[r²SCAN] rock-salt ScAs (space group Fm-3m), -2.4% biaxial strain in the (001) plane: average DOS within approximately ±0.2 eV of the Fermi level = 0.109 states/eV per atom, direction-averaged Drude plasma frequency = 2.794 eV, ab-plane unscreened plasma frequency = 2.841 eV, ħω_p,c = 2.698 eV, ρ × λ (directional average) = 48.10 10⁻¹⁶ Ω m², ρ0λ within the basal plane = 46.80 10⁻¹⁶ Ω m²
[GGA-PBEsol] full-Heusler SnNi2Hf: average DOS within approximately ±0.2 eV of the Fermi level = 0.521 states/eV per atom, avg. Fermi velocity vF = 3.999 10⁵ m/s, G_Hill = 55.26 GPa, aggregate Young's modulus Y (VRH) = 149.8 GPa, second-order elastic constant C11 = 212.3 GPa, second-order elastic constant C12 = 152.4 GPa
[GGA-PBEsol] Al2WHf3C2 (space group P3m1, #156): average DOS within approximately ±0.2 eV of the Fermi level = 0.297 states/eV per atom
[r²SCAN] Hf2Ge (space group I4/mcm, #140): average DOS within approximately ±0.2 eV of the Fermi level = 0.352 states/eV per atom
[r²SCAN] Cu2Pt (space group P-3m1, #164): average DOS within approximately ±0.2 eV of the Fermi level = 0.336 states/eV per atom, avg. Fermi velocity vF = 8.805 10⁵ m/s, direction-averaged Drude plasma frequency = 7.379 eV, ab-plane unscreened plasma frequency = 7.850 eV, ħω_p,c = 6.333 eV, ρ × λ (directional average) = 8.142 10⁻¹⁶ Ω m²
[revPBE] hexagonal TiB2, uniaxial strain ε = -2.4% along [1-100]: average DOS within approximately ±0.2 eV of the Fermi level = 0.123 states/eV per atom
[r²SCAN] B1 ZrC, (001) plane strained biaxially by +2.25%, remaining dimensions unchanged: average DOS within approximately ±0.2 eV of the Fermi level = 0.134 states/eV per atom, direction-averaged Drude plasma frequency = 3.176 eV, ab-plane unscreened plasma frequency = 3.184 eV, ħω_p,c = 3.159 eV, ρ × λ (directional average) = 33.23 10⁻¹⁶ Ω m², ρ0λ within the basal plane = 32.82 10⁻¹⁶ Ω m²
[revPBE] Ca2N (space group R-3m, #166), (0001)-plane biaxial strain: -0.75%: average DOS within approximately ±0.2 eV of the Fermi level = 0.279 states/eV per atom, avg. Fermi velocity vF = 4.957 10⁵ m/s, direction-averaged Drude plasma frequency = 2.771 eV, ab-plane unscreened plasma frequency = 3.333 eV, ħω_p,c = 0.902 eV, ρ × λ (directional average) = 32.20 10⁻¹⁶ Ω m² [lab value: unstrained Ca2N (R-3m): plasma energy = 2.78 eV (Drude-Lorentz fit to reflectivity)]
[GGA-PBEsol] V (space group Im-3m, #229), pressure: 6 GPa: average DOS within approximately ±0.2 eV of the Fermi level = 1.692 states/eV per atom, avg. Fermi velocity vF = 4.190 10⁵ m/s, G_Hill = 37.65 GPa, aggregate Young's modulus Y (VRH) = 106.8 GPa, second-order elastic constant C11 = 323.6 GPa, second-order elastic constant C12 = 168.4 GPa [lab value: V (A2, Im-3m) at ambient pressure: shear modulus = 46.7 GPa; V (Im-3m) at ambient pressure: Young's modulus = 127 GPa, C12 = 120.17 GPa (single crystal, 300 K, adiabatic); V (cubic, Im-3m) at ambient pressure: C11 = 228 GPa (single crystal, 293 K)]
[GGA-PBEsol] SnGe (space group P-3m1): average DOS within approximately ±0.2 eV of the Fermi level = 0.246 states/eV per atom, avg. Fermi velocity vF = 4.785 10⁵ m/s, G_Hill = 21.05 GPa, aggregate Young's modulus Y (VRH) = 55.29 GPa, second-order elastic constant C11 = 72.09 GPa, second-order elastic constant C12 = 37.39 GPa
[GGA-PBE] AsAlNP (space group Pmm2): average DOS within approximately ±0.2 eV of the Fermi level = 0.200 states/eV per atom, avg. Fermi velocity vF = 6.319 10⁵ m/s
[GGA-PBEsol] Ru3Ag (space group I4/mmm, #139): average DOS within approximately ±0.2 eV of the Fermi level = 1.280 states/eV per atom, avg. Fermi velocity vF = 3.701 10⁵ m/s, G_Hill = 131.8 GPa, aggregate Young's modulus Y (VRH) = 340.7 GPa, second-order elastic constant C11 = 393.3 GPa, second-order elastic constant C12 = 222.4 GPa
[LDA] AlCuNi (space group P3m1, #156): average DOS within approximately ±0.2 eV of the Fermi level = 0.511 states/eV per atom, avg. Fermi velocity vF = 5.073 10⁵ m/s, G_Hill = 63.32 GPa, aggregate Young's modulus Y (VRH) = 168.7 GPa, second-order elastic constant C11 = 253.6 GPa, second-order elastic constant C12 = 120.7 GPa
[GGA-PBE] LiAg7 (space group Fm-3m): average DOS within approximately ±0.2 eV of the Fermi level = 0.298 states/eV per atom
[GGA-PBEsol] Heusler AlRu2Ti: average DOS within approximately ±0.2 eV of the Fermi level = 0.882 states/eV per atom, avg. Fermi velocity vF = 3.385 10⁵ m/s, direction-averaged Drude plasma frequency = 4.879 eV, ρ × λ (directional average) = 8.148 10⁻¹⁶ Ω m²
[GGA-PBEsol] fcc Au: average DOS within approximately ±0.2 eV of the Fermi level = 0.284 states/eV per atom, avg. Fermi velocity vF = 13.38 10⁵ m/s, G_Hill = 23.78 GPa, aggregate Young's modulus Y (VRH) = 68.25 GPa, second-order elastic constant C11 = 193.0 GPa, second-order elastic constant C12 = 166.5 GPa [lab value: shear modulus = 28 GPa (fcc, 293 K), Young's modulus = 78 GPa (fcc), C11 = 192.5 GPa (single crystal), C12 = 161 GPa (single crystal, 298 K)]
[GGA-PBEsol] CsCl-type RhIn (space group Pm-3m, #221): average DOS within approximately ±0.2 eV of the Fermi level = 0.564 states/eV per atom, avg. Fermi velocity vF = 4.045 10⁵ m/s, direction-averaged Drude plasma frequency = 4.991 eV, ρ × λ (directional average) = 11.87 10⁻¹⁶ Ω m²
[PW91] shandite-type In2Ni3S2: average DOS within approximately ±0.2 eV of the Fermi level = 0.461 states/eV per atom
[PBE+D3] Ge2SiC (space group P-4m2), -3% uniaxial strain along [001]: average DOS within approximately ±0.2 eV of the Fermi level = 0.041 states/eV per atom, strain energy per atom = 7.760 meV/atom, applied uniaxial stress (σ > 0 for tension) = -4.871 GPa
[GGA-PBEsol] hexagonal close-packed Ti, pressure: 4.5 GPa: average DOS within approximately ±0.2 eV of the Fermi level = 1.026 states/eV per atom, direction-averaged Drude plasma frequency = 4.067 eV, ab-plane unscreened plasma frequency = 4.024 eV, ħω_p,c = 4.153 eV, ρ × λ (directional average) = 11.05 10⁻¹⁶ Ω m², ρ0λ within the basal plane = 12.11 10⁻¹⁶ Ω m² [lab value: Ti (P63/mmc) at ambient pressure: plasma energy = 2.52 eV (Drude fit by eye to infrared optical constants)]
[MS2] B2 IrAl (space group Pm-3m) (remark: doubtful): average DOS within approximately ±0.2 eV of the Fermi level = 0.246 states/eV per atom
[GGA-PBE] B2 RuSi, ε = +1.5% along [110], all other strain components zero (remark: doubtful): average DOS within approximately ±0.2 eV of the Fermi level = 0.140 states/eV per atom
[r²SCAN] V2HfN3 (space group P-3m1, #164): average DOS within approximately ±0.2 eV of the Fermi level = 0.737 states/eV per atom
[LDA] SnNi2Ag (space group Fm-3m, #225): average DOS within approximately ±0.2 eV of the Fermi level = 0.513 states/eV per atom, avg. Fermi velocity vF = 6.715 10⁵ m/s, G_Hill = 36.81 GPa, aggregate Young's modulus Y (VRH) = 103.2 GPa, second-order elastic constant C11 = 187.3 GPa, second-order elastic constant C12 = 170.7 GPa
[GGA-PBEsol] L12 Pd3Ti, uniaxial strain ε = -1.6% along [001] (remark: doubtful): average DOS within approximately ±0.2 eV of the Fermi level = 0.317 states/eV per atom
[GGA-PBEsol] CdCuP (space group P63/mmc): average DOS within approximately ±0.2 eV of the Fermi level = 0.279 states/eV per atom, direction-averaged Drude plasma frequency = 4.814 eV, ab-plane unscreened plasma frequency = 4.861 eV, ħω_p,c = 4.720 eV, ρ × λ (directional average) = 15.96 10⁻¹⁶ Ω m², ρ0λ within the basal plane = 15.40 10⁻¹⁶ Ω m²
[GGA-PBE] WHf2CN2 (space group P3m1, #156), in the Nb2WCN2 lattice: average DOS within approximately ±0.2 eV of the Fermi level = 0.466 states/eV per atom
[PBE+D3(BJ)] Pb3La (space group Pm-3m, #221): average DOS within approximately ±0.2 eV of the Fermi level = 0.620 states/eV per atom
[r²SCAN] NbWMoNi (space group F-43m): average DOS within approximately ±0.2 eV of the Fermi level = 1.134 states/eV per atom, avg. Fermi velocity vF = 2.788 10⁵ m/s, G_Hill = 58.10 GPa, aggregate Young's modulus Y (VRH) = 161.3 GPa, second-order elastic constant C11 = 276.6 GPa, second-order elastic constant C12 = 223.3 GPa
[PBE+D3(BJ)] SbGa3P4 (space group I-42m, #121): average DOS within approximately ±0.2 eV of the Fermi level = 0.274 states/eV per atom
[GGA-PBE] Ti2PtAl (space group I4/mmm): average DOS within approximately ±0.2 eV of the Fermi level = 1.189 states/eV per atom, avg. Fermi velocity vF = 3.377 10⁵ m/s
[rSCAN] CdBa (space group Pm-3m, #221): average DOS within approximately ±0.2 eV of the Fermi level = 0.733 states/eV per atom, avg. Fermi velocity vF = 6.255 10⁵ m/s